Benchmark for YOBr (P4/nmm)

Lattice constant a. Calculations give 3.84 Å with r²SCAN, 3.804 Å with PBEsol and 3.818 Å with HSE06+D3. Measurements give 3.838 Å.

Lattice constant c. Calculations give 8.54 Å with HSE06+D3, 8.383 Å with PBEsol and 8.584 Å with r²SCAN. In the lab it is 8.241 Å and 8.255 Å.